tetragonal (P42/nmc) HfO2 with Be on 3.12% of the cation sites and compensating vacancies on 1.56% of the O sites, stress-free, one quasi-random Hf31BeO63 cell by r2SCAN+rVV10 (remark: this method missed its lab check; the tetragonal cell is distorted, and is tetragonal only on average) → relative energy with respect to the ferroelectric Pca2_1 phase 33.9 meV per formula unit
vacancy of oxygen at the 180-degree domain wall on (010) in polar orthorhombic (Pca21) Hf0.5Zr0.5O2, X_2^- mode changes sign across the DW, polar layers unshifted (locally Pbca), [001] layered cation ordering, q = +1, O_3c site at (0.25, 0.75, 0.25) in the nonpolar reference cell, 1 defect/53 Å² of DW, DW motion by O shifts across the cation plane by HSE06 on r2SCAN+rVV10 geometries (remark: not checked against measurements; an electronic state is unsure; uncorrected for its images' field, which can attract the wall) → energy barrier for the domain wall to step through the defect in the easier direction 0.845 eV, domain-wall step barrier through the defect, harder direction 0.951 eV, overall DW propagation barrier across the defect site (easier direction) 1.001 eV, overall barrier to wall passage through the defect, higher-barrier direction 1.002 eV
Si_ad on Si-terminated C40-NbSi2(10-10), as-cleaved surface cell kept, top atoms shifted to the lowest minimum found by DFT-r2SCAN (remark: not checked against measurements) → effective formation energy (stoichiometric bulk reference, 300 °C) 0.19 eV
gas-phase reaction Rh(allyl)(chd) + NH3 → Rh(NH2)(chd) + propene, chd: 1,3-cyclohexadiene by PBE0-D3(BJ) → magnitude of the imaginary vibrational frequency at the first-order saddle point 1073 cm-1, N-H distance of the breaking bond at the TS 1.433 Å, Rh-C distance of the breaking bond at the TS 3.485 Å, TS C-H bond distance (bond being made) 1.288 Å, TS Rh-N bond distance (bond being made) 2.040 Å
initially bare amorphous InGaZnO4, after adsorbing 6.0 HCl per nm², removal of one surface atom as GaCl3(g), 1.16 nm² cell by rev-vdW-DF2//r2SCAN+rVV10 (remark: not checked against measurements; a rebuilt layer, which a real surface needn't reach; an upper bound; one patch of a glass that a learned potential made) → lowest removal energy found among the sites, with any ligands supplied by the surface 3.09 eV
reaction Rh(acac)* → Rh(CH3C(O)CHC(CH2)O)* + H* on Rh(111), acac: acetylacetonate by harmonic transition-state theory on rev-vdW-DF2 (remark: this method missed its lab check on barriers) → decadic logarithm of the forward rate coefficient in s⁻¹ at 200 °C 9.9, decadic logarithm of the forward rate coefficient in s⁻¹ at 300 °C 10.3, decadic logarithm of the forward rate coefficient in s⁻¹ at 400 °C 10.6, log10 k_b (s⁻¹ per site, unit coverages) at 300 °C 5.5
bare copper(111) versus amorphous SiO2, OH coverage 4.1 nm⁻², initial uptake of MoCl5 with no inhibitor, p_precursor = 10 Pa by transition-state theory on optB88-vdW//r2SCAN+rVV10 (no better than guessing on published processes) (remark: r2SCAN+rVV10 missed its lab check on sticking probabilities; first steps on ideal surfaces, not a film's selectivity; one patch of a glass that a learned potential made; the slab has a lower form; this approach missed its lab check on selectivity; uptake on Cu(111) may be too high; uptake on SiO2 may be too low) → orders of magnitude by which uptake on Cu(111) is faster than on SiO2 at 250 °C 0.0, orders of magnitude by which uptake on Cu(111) is faster than on SiO2 at 400 °C 0.4, orders of magnitude by which uptake on Cu(111) is faster than on SiO2 at 550 °C 0.3
Ti-doped (11-24)[1-100] symmetric tilt GB in hcp Ru, 0.65 nm² per solute atom by DFT-r2SCAN (remark: only its sign was checked against measurements; the host has moments that may be an artifact) → Δ(2γ_int) per solute atom in the Rice-Wang model, solute at its most stable site on either fracture surface (negative = embrittling) -0.46 eV, W_sep(segregated) − W_sep(clean), solute at the lowest-energy site on either fracture surface -0.11 J/m²
neutral S atom interacting with a neutral Ni atom in vacuum, CM-frame energies, classical scattering off the repulsive wall of the lowest electronic state found by scalar-relativistic CCSD(T) (remark: not checked against measurements) → momentum-transport cross section for collisions at 100 eV 2.85 Å²
baddeleyite-type hafnium dioxide, As replacing O, charge +2, spin 1/2, on the O site with 3 Hf at a mean 2.08 Å, about C1 symmetry, nucleus: As with 1 O at 1.91 Å and 3 Hf at 2.56 to 2.83 Å, part of the defect and with the most spin by PBEsol on HSE06 geometries (remark: this charge is never the stable one) → arsenic-75 quadrupolar coupling constant C_Q -339 MHz, net unpaired spin inside the atomic Voronoi polyhedron 0.468 electrons
hexagonal carborundum in P63mc, no. 186, substitutional Ge on the Si site at the (4,4) quadruple Shockley stacking fault on the (0001) plane, 4H polytype, Zhdanov notation read toward the Si face, charge state 0, relative to the same defect at the bulk h site by PBEsol on rescaled r2SCAN geometries (VASP) (remark: not checked against measurements) → E_site (hexagonal stacking, 0.9 Å from the fault midplane toward the anion face) -0.001 eV, site energy ΔE in a cubic stacking environment, 1.6 Å from the centre of the planar defect towards the cation-terminated face 0.030 eV
the gas-phase dissociative electron attachment e⁻ + AlCl(OEt) → Al(OEt) + Cl⁻ by PBE0-D3(BJ)//ωB97X-D3(BJ) (remark: not checked against measurements) → thermochemical onset at 0 K -0.44 eV
gaseous Fe(CO)3(CNMe), name: tricarbonyl(methyl isocyanide)iron by ωB97X-D3(BJ) (remark: a ground state's spin is unsure) → shortest center-to-ligand Fe-C distance 1.840 Å, longest center-to-ligand Fe–C distance 1.983 Å, smallest C–Fe–C bond angle 98 deg, maximum C-Fe-C angle 121 deg
α-germanium monoselenide, In replacing Ge by DD-RSH-CAM (remark: may be too deep; a charge may not be stable; a less sure level; this method missed its lab check) → (+/0) defect level above the top of the valence band 0.30 eV, donor ionization energy (+/0) 1.00 eV
m-ZrO2 (001) slab in vacuum (P21/c, 8 cation layers), each face losing 2 O per 27 Å² and gaining 2 F for every O lost by r2SCAN+rVV10 (remark: not checked against measurements) → eff. coordination no., cation layer 1 from the surface, avg. of both faces 6.6, eff. coordination no., cation layer 2 from the surface, avg. of both faces 6.8, eff. coordination no., cation layer 3 from the surface, avg. of both faces 6.8, eff. coordination no., cation layer 4 from the surface, avg. of both faces 6.8
Si–N bond-breaking reaction between OH⁻ and a cluster mimicking silicon nitride (Si(NH2)3-NHSi(NH2)3) under aqueous conditions, with 3 extra explicit water molecules and 1 M etchant, via an associative route by PBE0-D3(BJ)/SMD//B3LYP-D4 (remark: this method missed its lab check) → ΔG of the reactant complex vs. separated reactants (25 °C) 19.5 kJ/mol, Gibbs energy of activation Δ‡G for TS1 measured from the isolated reactants (formation of the Si-O bond, 25 °C) 71.7 kJ/mol, free energy of intermediate 1 (adduct) at 25 °C with respect to the separated reactants 42.5 kJ/mol, ΔG of the second intermediate vs. separated reactants (adduct, 25 °C) 19.8 kJ/mol, ΔG(TS3, H transfer) vs. separated reactants at 25 °C 55.0 kJ/mol, ΔG(INT3, adduct) vs. separated reactants at 25 °C 58.2 kJ/mol
α-zirconium in P63/mmc, no. 194, r2SCAN-relaxed structure by LAK → ⟨v_F⟩ 5.09 ×10⁵ m/s
hexagonal CaNi2Si in P63/mmc, no. 194 by DFT-PBEsol → cell parameter a 3.9483 Å, lattice constant c 9.7305 Å [lab value: a = 4.004, c = 9.886 Å]
In-Ga-O in the amorphous phase (In:Ga at. ratio 3:1), Ga atom (neighbours O at 1.82, 1.87, 2.06 and 2.34 Å; H at 1.55 Å; nearest metal Ga at 2.87 Å; 1.55 Å from the defect) at an O vacancy holding two H (charge 0; as two H on metals; the missing O was bonded to 1 In and 2 Ga; nearest metals Ga at 1.9 Å, Ga at 2.0 Å, In at 2.3 Å, In at 3.2 Å and Ga at 3.2 Å) by HSE06 on r2SCAN geometries (remark: such values missed their lab check; a learned potential made the glass; the sign means little, as η is near 1) → C_Q(⁷¹Ga) -35.0 MHz, EFG asymmetry parameter η 0.91
reaction of adsorbed WOCl4 with adsorbed Si(CH3)3 to form adsorbed WOCl3 and SiCl(CH3)3 on W(110) by RPBE//rev-vdW-DF2 (remark: this method puts whole depositions too far uphill) → surface reaction energy ΔE, each adsorbate in its own cell -0.46 eV
wurtzite gallium(III) nitride in P63mc, no. 186, Ni at an interstitial site, charge q = +2, electron spin 1, symmetry ≈ C_3v by DD-PBE0 on HSE06 geometries → integrated spin density summed over all Ga sites 0.06 electrons, integrated spin density summed over all N sites 0.48 electrons, integrated spin density summed over all Ni sites 1.46 electrons
substitutional hydrogen on an oxygen site, H_O, in amorphous indium gallium zinc oxide (In:Ga:Zn = 3:1:1), 3-In environment, 3-site mean by DFT-HSE06 (remark: a learned potential made the glass; not checked against measurements) → insertion energy per H into the vacancy from H2 gas, empty charge state 0, filled charge state +1, E_F = CBM (negative means favourable) -0.20 eV, insertion energy per H into the vacancy from H2 gas, empty charge state +2, filled charge state +1, E_F = CBM (negative means favourable) -0.22 eV
metathesis reaction TiCl4 + AlI3 → TiCl3I + AlClI2 in the gas phase by CCSD(T)//ωB97X-D3(BJ) (remark: not checked against measurements) → molar reaction enthalpy Δ_rH at T = 298 K -4.2 kJ/mol
amorphous Si3N4 with 4.3 NH2 and 4.3 NH per nm², reaction N-H* + WCl5 → N-WCl4* + HCl at a full inhibitor layer of acetic acid (bound by AcOH + NH2* → C2H3O2* + NH3; 4.3 per nm²), 1.16 nm² cell, gas at 10 Pa by transition-state theory on r2SCAN+rVV10 (remark: not checked against measurements; its edge-sharing tetrahedra may be unusually reactive; one patch of a glass that a learned potential made; the slab has a lower form; with estimated vibrations) → log10 of the site-normalized net reaction rate in s⁻¹ at 250 °C, with competing channels neglected -8.5, log10 of the site-normalized net reaction rate in s⁻¹ at 400 °C, with competing channels neglected -7.1, log10 of the site-normalized net reaction rate in s⁻¹ at 550 °C, with competing channels neglected -6.1